Calculated properties

Q: What does CHGNet 0.3.0 (machine-learned potential) give for delta-AuSn (space group P63/mmc, no. 194)?
A: The cell volume per atom is 24 A^3/atom.
When AuSn (P63/mmc) is measured, the volume is 22.35 Å³/atom (diffraction).

Q: What does GAM give for orthorhombic Cr1 Fe1 H1 (space group Pmma, no. 51) ((100) in-plane biaxial strain of +1.5%)?
A: The cell volume per atom is 8 A^3/atom.

Q: What does HSE06 give for ZnSiSe (space group P3m1)?
A: The cell volume per atom is 18 A^3/atom.

Q: What does r2SCAN give for trigonal Ni2 O6 Sr1 (space group P-31m, no. 162)?
A: The cell volume per atom is 12 A^3/atom.

Q: What does SCAN+rVV10 give for trigonal Al6 As7 Bi1 In2 (space group P3m1, no. 156)?
A: The cell volume per atom is 25 A^3/atom.

Task: estimate the LDA result for chalcopyrite silver aluminum telluride (at 1.5 GPa).
Answer: cell volume per atom 28 A^3/atom
Experiment gives AgAlTe2 (I-42d) at ambient pressure a volume of 29.31 Å³/atom (diffraction).

Task: estimate the PBEsol result for orthorhombic Al4 Pt1 Rh3 (space group Pmmm, no. 47).
Answer: cell volume per atom 13 A^3/atom

Task: estimate the PET-OMAD-S (machine-learned potential) result for chalcopyrite silver gallium selenide (at 4 GPa).
Answer: cell volume per atom 23 A^3/atom
When AgGaSe2 (I-42d) at ambient pressure is measured, the volume is 24.26 Å³/atom (diffraction).

Task: estimate the PBEsol result for orthorhombic Be2 Cd3 Te5 (space group Imm2, no. 44).
Answer: cell volume per atom 29 A^3/atom

Task: estimate the r²SCAN+D3(BJ)-ATM result for triclinic C18H10Te4 (space group P-1, no. 2).
Answer: cell volume per atom 13 A^3/atom

Q: What does r²SCAN+D3(BJ)-ATM give for monoclinic C6H4BClF3PO2 (space group C2/c, no. 15)?
A: The cell volume per atom is 13 A^3/atom.

Q: What does PBEsol give for orthorhombic Cd1 Cs1 Se3 Y1 (space group Cmcm, no. 63)?
A: The cell volume per atom is 31 A^3/atom.
Experimentally, it has a volume of 30.91 Å³/atom (153 K, diffraction).

Q: What does LAK give for PtSn4 (space group Ccce) (+1% uniaxial strain along [100])?
A: The cell volume per atom is 26 A^3/atom.
In experiments on unstrained PtSn4 (Ccce), the volume is 23.39 Å³/atom (diffraction).

Task: estimate the MACE-MPA-0 (machine-learned potential) result for trigonal O8 S2 Sc1 Tl1 (space group P-3m1, no. 164).
Answer: cell volume per atom 17 A^3/atom

Q: What does PBEsol give for monoclinic silver niobate (space group C2/m, no. 12)?
A: The cell volume per atom is 13 A^3/atom.
When AgNbO3 (Pbcm) is measured, the volume is 12.15 Å³/atom (292 K, diffraction).

Task: estimate the r2SCAN result for monoclinic Ba2 O2 S2 Sn1 (space group P21/m, no. 11).
Answer: cell volume per atom 24 A^3/atom